Simulation summary

HSE06 run on NbPt2Se2STe3 (space group Cm) finished: calculated bandgap = 0.0 eV
r2SCAN+rVV10 run on ordered AlP0.25As0.75 (space group P3m1, #156) finished: calculated bandgap = 2.0 eV
PBEsol run on KNa2Sb, (110) film, about 8 Å thick, with In for the outermost Na finished: calculated bandgap = 0.0 eV
AM05 run on TiVMo2N4 (space group P3m1, #156), (11-20) facet, thickness t = 4.2 Å finished: calculated bandgap = 0.0 eV
HSE06 run on BaZn2Al (space group R-3m, #166), (11-20) facet, thickness t = 6.6 Å finished: calculated bandgap = 0.0 eV
r2SCAN run on TiNiCuAl, (110) surface slab, roughly 8 Å in thickness, outermost Al sites occupied by Pt finished: calculated bandgap = 0.0 eV
HSE06 run on trichromium dicarbide (space group Cmcm, #63), (110) facet, thickness t = 5.3 Å finished: calculated bandgap = 0.0 eV [experiment: bulk Cr3C2 (Pnma): band gap 0 eV (metallic, no gap)]
r2SCAN+SOC run on Y3Au5 (space group P-62m) finished: calculated bandgap = 0.0 eV
HSE06 run on Li2YO6I (space group R-3), (11-20) surface, 10.3 Å film finished: calculated bandgap = 3.2 eV
HSE06+D3(BJ) run on Zr2Pt3Se10 (space group C2/m) finished: calculated bandgap = 1.0 eV
HSE06+D3 run on HfTiZr2S8 (space group C2, #5) finished: calculated bandgap = 1.5 eV
PBEsol run on rock-salt PbSe (space group Fm-3m) finished: calculated bandgap = 0.2 eV [experiment: band gap 0.27 eV (powder, diffuse reflectance)]
r2SCAN run on La2SbSe (space group R-3m), (11-20) surface, 11.1 Å film finished: calculated bandgap = 0.0 eV
HSE06 run on FeCoPt (space group I4mm, #107), (100) facet, thickness t = 6.7 Å finished: calculated bandgap = 0.0 eV
r2SCAN run on SrNiGa3 (space group I4mm, #107), (100) facet, thickness t = 8.5 Å finished: calculated bandgap = 0.0 eV
r2SCAN run on PtCoNi6 (space group Pmm2, #25) finished: calculated bandgap = 0.0 eV
HSE06 run on Hg3STe2 (space group Cmc21, #36), (100) facet, thickness t = 6.7 Å finished: calculated bandgap = 1.9 eV
r2SCAN+SOC run on V4AuAsN2 (space group P-6m2, #187) finished: calculated bandgap = 0.0 eV
r2SCAN run on ordered Ge0.4Si0.6 (space group C2/c, #15), (001) facet, 15.5 Å thick hydrogen-passivated film finished: calculated bandgap = 1.2 eV
AM05 run on Sr2Au3Ga6 (space group P-62m, #189) finished: calculated bandgap = 0.0 eV
Hartree-Fock run on HgInPS (space group Cm, #8) finished: calculated bandgap = 6.7 eV
HLE17 run on KCO2H (space group Cmcm, #63) finished: calculated bandgap = 5.4 eV
HSE06 run on Sc3Rh2Ag (space group P4/mmm, #123) finished: calculated bandgap = 0.0 eV
HSE03 run on CoNbGe2 (space group P4/nmm, #129), (101) facet, thickness t = 13.5 Å finished: calculated bandgap = 0.0 eV